1. Cu5CoPd3Pt (Pmm2): DFT-r2SCAN net moment 0.22 μB/atom
2. LiZnCdGaSe4 (I-4), under biaxial strain of +1.5% in the (110) plane: DFT-PBEsol mean electron mass 0.14 m_e
3. GeZrO3 (R3m): DFT (LDA) lowest optical phonon at the zone centre (negative if imaginary) 184.5 cm⁻¹
4. ordered In0.125Al0.875As0.875P0.125 (Cm): DFT-HSE06 mean distance from the P site to its 4 nearest neighbours 2.438 Å
5. LiNbIrTl (F-43m), cell parameters taken from LiNbIrAl: vdW-DF-C09 mean electron mass 0.32 m_e
6. RuCoSi (P4/nmm), under biaxial strain of -3% in the (001) plane: DFT-PBEsol density of states within about 0.2 eV of the Fermi level 1.266 states/eV per atom, spin polarisation near the Fermi level -10.52 %, largest spin moment on one atom 0.326 μB, energy relative to the unstrained cell 29.18 meV/atom, mean in-plane stress, positive in tension -13.15 GPa
7. RuCo (Pmma): BLYP net moment 0.37 μB/atom
8. Ag2Cu2TiS4 (I-42m): DFT (LDA) hole mass (harmonic mean over directions) 0.995 m_e
9. KYbBr3 (Pm-3m), under biaxial strain of +0.75% in the (111) plane: DFT-HSE06 volume 36.1 Å³/atom
10. Sb2SnTeSe4 (P1): DFT-HSE06 calculated band gap 1.55 eV
11. CaPdPtGe2 (I-4m2): DFT-PBEsol (remark: without LO-TO splitting) top optical phonon 238 cm-1
12. Pt2Ti3Si4 (P3m1): DFT-r2SCAN density 7.193 g/cm³, mean distance to the nearest neighbour 2.459 Å, lattice constant a 3.529 Å, lattice constant c 13.83 Å, mean distance from the Ti site to its first shell of neighbours 2.702 Å
13. W2N (P42/mnm): mBEEF density of states within about 0.2 eV of the Fermi level 0.599 states/eV per atom
14. D022 TaPd3 (I4/mmm): DFT-r2SCAN volume 15.2 Å³/atom; vs measured: volume 15.01 Å³/atom (diffraction)
15. Y2S3 (P21/m), cell parameters taken from Bi2S3: SOGGA calculated band gap 1.87 eV; vs measured: unstrained Y2S3 (monoclinic, P21/m): band gap 2.58 eV
16. YSc2In2N5 (R3m): HSEsol calculated smallest direct gap 2.773 eV